First-principles data

Calculations on CuSc2Mg2 (I4/mmm) with OFR2 (remark: doubtful: it includes the strain energy of another functional's geometry) yield a formation enthalpy of -0.1 eV atom⁻¹.

With r²SCAN+rVV10, we obtain for Al3Zr (zirconium trialuminide) (P4/mmm) (cell parameters taken from Mg3Zr) a near-Fermi-level density of states (DOS, window half-width ≈ 0.2 eV) of 0.739 states/eV per atom and a mean Fermi velocity ⟨vF⟩ of 4.538 10⁵ m/s.

With MACE-MPA-0 (machine-learned potential), we obtain for Ca2BeO3 (Imm2) (remark: doubtful) a G_Hill of 66.42 GPa, a VRH Young's modulus of 168.7 GPa, a Voigt-Reuss-Hill Poisson ratio ν_VRH of 0.270, a longitudinal wave velocity of the polycrystalline aggregate of 8.061 km s⁻¹, a polycrystalline transverse sound velocity of 4.524 km s⁻¹ and a Debye temperature ΘD from the average sound velocity of 660.3 K.

With PET-OMAD-S (machine-learned potential), we obtain for ordered In0.5Ga0.5N (P-4m2) a compression modulus of 152 GPa.

Calculations on HgNa2Br2I2 (P1) with evGW@r²SCAN yield a calculated energy band gap of 5.5 eV.

With DFT-r2SCAN, we obtain for HgO2 (mercuric peroxide) (Pa-3) a near-Fermi-level density of states (DOS, window half-width ≈ 0.4 eV) of 0.234 states/eV per atom.

Calculations on SnBe2SiP4 (I-4) (under biaxial strain of +3% in the (001) plane, other dimensions fixed) with DFT-HSE06 yield a calculated energy band gap of 1.8 eV.

Calculations on TaW4N5 (P-6m2) with DFT-PBEsol yield a formation enthalpy of -0.5 eV atom⁻¹.

Calculations on In3Ga2As2Bi3 (R3m) (cell parameters taken from In3Ga2As2Sb3) with AM05 yield a calculated energy band gap of 0.0 eV.

Calculations on CuAgV2 (P4mm) with PET-MAD-S 1.6 (machine-learned potential) yield an elastic stiffness c44 of 77.50 GPa, a Voigt-Reuss-Hill Poisson ratio ν_VRH of 0.346, a longitudinal wave velocity of the polycrystalline aggregate of 5.138 km s⁻¹, a polycrystalline transverse sound velocity of 2.492 km s⁻¹ and a Debye temperature ΘD from the average sound velocity of 346.8 K.

With DFT-PBEsol, we obtain for K2PtSe2 (Immm) (on the lattice of K2PtS2) a calculated energy band gap of 0.9 eV.

With DFT-PBEsol, we obtain for Ga3N2Sb (Cm) a highest Γ-point phonon frequency of the simulation cell of 742.9 1/cm.

With DFT-r2SCAN, we obtain for beta-tellurium(VI) oxide (biaxially strained by +0.8% in the (10-10) plane) a strain energy of 1.419 meV atom⁻¹ and an average in-plane stress (tensile positive) of 2.435 GPa.

With DFT-r2SCAN, we obtain for RbNaTe (P-62m) a hole effective mass (harmonic mean over directions) of 1.023 m_e.

Calculations on Co3HoB2 (P6/mmm) (+1.5% strain applied along the [11-20] axis) with DFT-PBEsol (remark: doubtful: the cells may be in different spin or electronic states, so their differences needn't come from the stated change) yield a near-Fermi-level density of states (DOS, window half-width ≈ 0.2 eV) of 0.989 states/eV per atom, a spin polarisation near the Fermi level of -51.59 % and a strain energy of -10.09 meV atom⁻¹.

Calculations on Fr2AsOCl3F2 (Cm) with HSE06+BSE yield a binding energy of the lowest zero-momentum exciton of 2.387 eV and a lowest optically allowed excitonic transition energy of 2.683 eV.

Calculations on FeRh4 (I4/m) with DFT-PBEsol (remark: not the ground state) yield a longitudinal wave velocity of the polycrystalline aggregate of 6.124 km s⁻¹, a polycrystalline transverse sound velocity of 3.436 km s⁻¹ and a Debye temperature ΘD from the average sound velocity of 482.2 K.

With DFT-HSE06, we obtain for RhTiAs (P-62m) a volume per atom of 15 A^3/atom. Experimentally, RhTiAs (Pnma) has a volume of 14.88 Å³/atom (diffraction).

With OFR2, we obtain for Pt5W (P-62m) a calculated energy band gap of 0.0 eV.

Calculations on LaRhGe3 (I4mm) (on the lattice of LaCoGe3) with PET-OMAD-S (machine-learned potential) yield a lowest optical-branch frequency at the BZ center (negative for an imaginary mode) of 94.76 1/cm.

Calculations on trigonal barium silicide (P-3m1) (biaxially strained by +1.5% in the (10-10) plane) with SevenNet-0 (machine-learned potential) yield a lowest optical-branch frequency at the BZ center (negative for an imaginary mode) of 89.22 1/cm.

Calculations on ZnNa2SiSe2S2 (C2) with DFT-HSE06 (remark: doubtful: it relaxed to a cell whose proportions differ from the given one's by over 8%) yield a formation enthalpy of -1.0 eV atom⁻¹.

With DFT-PBEsol, we obtain for MgSn4Se5 (R-3m) (remark: without LO-TO splitting) an ω_max(Γ) of 227 1/cm.

With DFT-r2SCAN, we obtain for FeInSrF6 (P3m1) a magnetization M of 0.6 μB/atom.

Calculations on ordered PbGe0.5Si3.5 (R3m) (cell parameters taken from Sn2GeSi7) with DFT-r2SCAN yield an average distance from each atom to its closest neighbor of 2.400 Å and a mean Pb-site bond distance (CN = 4) of 2.569 Å.

Calculations on alpha-titanium (P63/mmc) (under +4.5% shear between [11-20] and [1-100]) with DFT (LDA) yield a lowest optical-branch frequency at the BZ center (negative for an imaginary mode) of 107.4 1/cm.

With HSEsol, we obtain for PtZrHfSe6 (P3m1) a calculated direct gap Eg,dir of 1.384 eV.

With DFT-HSE06, we obtain for ordered CdAs0.5P1.5 (C2) a calculated energy band gap of 1.3 eV.

With DFT (LDA), we obtain for WV5N6 (P-62m) a formation enthalpy of -1.5 eV atom⁻¹.

With DFT-r2SCAN, we obtain for GdMnCo4 (F-43m) (remark: not the ground state; without LO-TO splitting) an ω_max(Γ) of 305 1/cm.

With HSE06+D3(BJ), we obtain for ordered GaBr0.75Cl0.25 (Cm) a conduction-band effective mass of 0.20 m_e.

Calculations on TiHgCu2S4 (I-42m) with PBE0 yield a volume per atom of 20 A^3/atom.